First-principles data

triclinic Fe4AsP3Te4 (space group P1) by HSE06 => formation energy from the elements -0.06 eV per atom
orthorhombic Sc4Se3SCl4 (space group Fmm2), -2% equibiaxial strain in (001) by SevenNet-l3i5+D3(BJ) (machine-learned potential) => min. optical phonon freq. at Γ (imag. as negative) 61.84 cm^-1
tetragonal ZnBa2O2ClBr (space group I4mm) by GAM => static dielectric constant κ 14.8
rhombohedral Al2In3P4As (space group R3m) by PBEsol => min. optical phonon freq. at Γ (imag. as negative) 40.81 cm^-1, average κL at 300 K 24.61 W/mK, phonon thermal conductivity perpendicular to the c-axis at 300 K 29.29 W/mK, lattice thermal conductivity in the c direction at 300 K 15.24 W/mK, average lattice thermal conductivity of the isotopically pure crystal at 300 K 24.67 W/mK
triclinic TlAgNa2Br5Cl (space group P1) by PET-OMat-S (machine-learned potential) => bulk elastic modulus 19 GPa
rhombohedral PbBaTe2 (space group R-3m), constrained to the BaCaTe2 lattice by r²SCAN => theoretical band-gap energy 2.03 eV
Li3Zr3PdPt2Ga3 (space group Imm2) by BLYP (remark: doubtful) => CBM effective mass 1.46 m_0
tetragonal Sc2AsSe (space group P4/mmm) by HSE06 => D(E) averaged from about 0.2 eV below to about 0.2 eV above EF 0.310 states/eV per atom, mean carrier speed at the Fermi energy 7.634 10⁵ m/s
cubic Ni7Mn (space group Fm-3m) by MACE-MPA-0 (machine-learned potential) => volume 11.2 Å3/atom
triclinic Al2SeSI2 (space group P-1) by BEEF-vdW (remark: doubtful) => hole conductivity effective mass (directional harmonic mean) 1.052 m_0
tetragonal AlIn2La (space group P4/mmm) by r²SCAN => min. optical phonon freq. at Γ (imag. as negative) 69.25 cm^-1
hexagonal AuAgNa2Te2 (space group P-6m2) by r²SCAN => crystal density 6.307 g/cm3, mean nearest-neighbor separation 2.950 Å, lattice parameter a 4.702 Å, cell length c 8.334 Å, average distance from the Na site to its 12 nearest neighbors 3.422 Å
tetragonal InAl3Te4 (space group I-42m) by HISS => theoretical band-gap energy 0.18 eV
orthorhombic Sn2CdPbSe4 (space group Pmmm), shear strain of +1.12% between the [100] and [010] directions by r²SCAN => mean nearest-neighbor separation 2.926 Å, shortest bond length from Sn to its first coordination sphere 2.944 Å, longest Sn bond length in the first coordination shell 3.020 Å
monoclinic In3AuBa2 (space group Cm), +3% equibiaxial strain in (001) by HSE06 => theoretical band-gap energy 0.00 eV
cubic TlMg3N (space group Pm-3m) by r²SCAN => formation energy from the elements -0.43 eV per atom
chalcopyrite CdGeP2 (space group I-42d), -2% biaxial strain in the (110) plane by HISS => volume 21.5 Å3/atom [expt.: unstrained CdGeP2 (I-42d): volume 22.15 Å³/atom (diffraction)]
trigonal Zn2Cd3MgSe6 (space group P3m1), +2.4% equibiaxial strain in (11-20) by HSE06 => volume 27.3 Å3/atom
rhombohedral InRh2Fe (space group R-3m), +1% equibiaxial strain in (0001) by r²SCAN (remark: not the ground state) => volume 15.1 Å3/atom
tetragonal Sn2AlIn (space group P4/mmm) by BEEF-vdW => volume 26.1 Å3/atom
LaPdP (space group I41md) by PET-OMat-S (machine-learned potential) => formation energy from the elements -1.30 eV per atom
orthorhombic WSO2 (space group Cmmm) by r²SCAN (remark: doubtful: the cell and its end members may not have kept one structure) => ΔH_mix relative to WO3 (P6/mmm) and WS3 (P6/mmm) 260.0 meV per atom
TiNb2Mn3 (space group P4/mmm), +1% uniaxial strain along [100], other dimensions held by AM05 => magnetic moment per atom 0.08 μB per atom
cubic InSn3O (space group Pm-3m), -2% equibiaxial strain in (001) by r²SCAN => crystal density 7.183 g/cm3, mean nearest-neighbor separation 2.600 Å, shortest bond length from Sn to its first coordination sphere 2.385 Å, longest Sn bond length in the first coordination shell 2.474 Å, relative change in the (001) interplanar spacing 1.675 %
orthorhombic OsMn2Si (space group Pmmm) by PBEsol (remark: doubtful) => D(E) averaged from about 0.2 eV below to about 0.2 eV above EF 0.575 states/eV per atom, mean carrier speed at the Fermi energy 2.547 10⁵ m/s, near-EF spin polarization 80.09 %, Voigt–Reuss–Hill shear modulus 144.4 GPa, Young's modulus (Voigt–Reuss–Hill average) 365.7 GPa, maximum site-projected spin moment 2.662 μ_B
In7P6Sb (space group R3m) by PET-OMAD-S (machine-learned potential) => bulk elastic modulus 60 GPa
2H-tungsten(IV) sulfide (space group P63/mmc), -2% equibiaxial strain in (0001) by r²SCAN+D3(BJ) (remark: without LO-TO splitting) => highest phonon wavenumber at q = 0 (without LO–TO splitting) 453 cm^-1 [expt.: WS2 (P63/mmc): highest zone-centre phonon 438 cm⁻¹ (at 300 K, by infrared reflectance, on a pressed pellet)]
hexagonal Ni6GeSi2 (space group P-62m) by r²SCAN => formation energy from the elements -0.42 eV per atom
orthorhombic AuCuRb2C4 (space group Pmmm), P = 0.5 GPa by Hartree-Fock+SOC => volume 29.1 Å3/atom
SiSn (space group P-4m2) by r²SCAN (remark: doubtful) => lattice thermal conductivity in the c direction at 300 K 11.28 W/mK
cubic InCu4Mn (space group F-43m) by WC => magnetic moment per atom 0.67 μB per atom
tetragonal AlRu3W2 (space group P4/mmm) by optB88-vdW => theoretical band-gap energy 0.00 eV